When MnZnO₂ (P3m1, trigonal) is calculated with rSCAN, the density of states within about 0.2 eV of the Fermi level is 0.049 states/eV per atom, the spin polarisation near the Fermi level is 79.21 % and the largest spin moment on one atom is 4.444 μB. We ran PET-OMat-S (machine-learned potential) on ZrTaNb₄N₆ (C2/m, monoclinic) (biaxial ε_∥ = -1%, (100) plane) and found that its volume is 11.1 Å³/atom. We ran r2SCAN meta-GGA on Ge3N4 (I-43d) (-0.75% biaxial strain in the (111) plane) and found that its computed band gap is 2.53 eV. When L12 Fe₃Pt (Pm3̄m, cubic) is calculated with WC (remark: doubtful: it includes the strain energy of another functional's geometry), the formation energy is -0.04 eV/atom. When TiNbRu4Al2 (P4/mmm) (+1% biaxial strain in the (001) plane) is calculated with r2SCAN meta-GGA, the lattice constant a is 4.359 Å, the lattice constant c is 6.061 Å, the density is 8.636 g/cm³, the mean distance to the nearest neighbour is 2.651 Å, the shortest distance from Al to its first shell of neighbours is 2.648 Å and the longest distance from Al to its first shell of neighbours is 2.662 Å. When unstrained NaPO3 (P21/c) is measured, the volume is 13.12 Å³/atom (diffraction). When NaPO3 (R-3c) (+3% biaxial strain in the (0001) plane) is calculated with r2SCAN meta-GGA, the volume is 13.8 Å³/atom. Experiment gives Nb3Si (Pm-3m) at ambient pressure a volume of 18.79 Å³/atom (diffraction). We ran PET-OMAD-S (machine-learned potential) on A15 Nb3Si (Pm-3n) (at 8 GPa) and found that its volume is 15.5 Å³/atom. When In₂Ga₃Al₃N₈ (Pm, monoclinic) is calculated with DFT (PBEsol), the electron effective mass is 0.18 m_e. When TaW₄Mo₃ (Cmmm, orthorhombic) is calculated with EAM (force field), the bulk modulus is 279 GPa. We ran rev-vdW-DF2 on Ga₂TeSe (R3m, rhombohedral) (biaxial ε_∥ = -2.4%, (0001) plane) (remark: without LO-TO splitting) and found that its highest zone-center phonon is 291 cm-1. When MgCdTe₂ (P3m1, trigonal) (biaxial ε_∥ = -0.75%, (0001) plane) is calculated with HSE06@PBE, the computed smallest direct gap is 2.131 eV. We ran DFT (PBEsol) on Ba2ZrSnO6 (P4/mmm) (+2.4% biaxial strain in the (110) plane) and found that its lattice constant a is 5.891 Å, its lattice constant c is 4.273 Å, its density is 6.507 g/cm³, its mean distance to the nearest neighbour is 2.256 Å, its shortest distance from Ba to its first shell of neighbours is 2.945 Å and its longest distance from Ba to its first shell of neighbours is 3.010 Å.